Simulation summary

formula; symmetry; case; method; remark; result; experimental value
C₃H₁₂BN; R3m; at 3 GPa; rVV10; -; electron effective mass 1.44 m_e; -
CoCu₂Ti₄; R-3m; -; HISS; -; theoretical band gap 0.00 eV; -
MnAu₃; I4/mmm; -; GGA-PBEsol; not the ground state; "elastic constant C13 144.9 GPa; elastic constant C33 187.8 GPa; elastic constant C44 52.48 GPa; largest spin moment on one atom 4.134 μB; Poisson's ratio (Hill average) 0.397; longitudinal speed of sound in a polycrystal 3.532 km/s"; -
Pd₂Pt₄Ge₃; Amm2; uniaxially strained by +1% along [010]; r²SCAN; -; volume 15.4 Å³/atom; -
Ru5Au; P4/mmm; on the lattice of Pt5Au; PET-OMat-S (machine-learned potential); -; "elastic constant C44 69.80 GPa; Poisson's ratio (Hill average) 0.273; longitudinal speed of sound in a polycrystal 4.621 km/s; transverse speed of sound in a polycrystal 2.582 km/s; elastic Debye temperature 339.9 K"; -
Zr₂Se₃Te; C2/m; -; HSE06+D3; -; theoretical smallest direct gap 0.554 eV; -
TiVF6; I4/mmm; -; GGA-PBEsol; -; largest spin moment on one atom 2.201 μB; -
C₃₄H₄₂N₆NiS₄; P-1; at 2 GPa; vdW-DF3-opt1; doubtful: the cell isn't fully relaxed; theoretical smallest direct gap 0.512 eV; -
Ga₂B₂NP₃; P3m1; -; r²SCAN; -; "density 3.905 g/cm³; mean distance to the nearest neighbour 2.022 Å; lattice constant a 3.404 Å; lattice constant c 11.36 Å; mean distance from the B site to its 4 nearest neighbours 2.023 Å"; -
InSb; Cmcm; (100) in-plane biaxial strain of +1%; PET-OMat-S (machine-learned potential); -; volume 30.0 Å³/atom; unstrained InSb (F-43m): volume = 34.12 Å³/atom (diffraction)
CrMoFe₂As₄; Pm; -; r²SCAN; -; "lattice constant a 5.805 Å; lattice constant b 3.425 Å; lattice constant c 6.227 Å; density 7.501 g/cm³; mean distance to the nearest neighbour 2.438 Å; β of the conventional cell 90.42 °"; -
Ti₂WSn; Cmcm; shear strain of +2.25% between the [010] and [001] directions; r²SCAN; -; "mean distance to the nearest neighbour 2.740 Å; shortest distance from Sn to its first shell of neighbours 2.759 Å; longest distance from Sn to its first shell of neighbours 3.156 Å"; -
CdS; P3m1; -; r²SCAN; -; volume 25.4 Å³/atom; CdS (F-43m): volume = 24.81 Å³/atom (diffraction)
KAlSe₂; I4/mcm; (001) in-plane biaxial strain of +1.2%; HSE06+BSE; -; median energy of the optical transitions 5.880 eV; -
MoSbF₆; P-3; -; r²SCAN; not the ground state; largest spin moment on one atom 2.608 μB; -
Cd₃ZnS₃Te; P3m1; -; r²SCAN; -; formation energy -0.70 eV/atom; -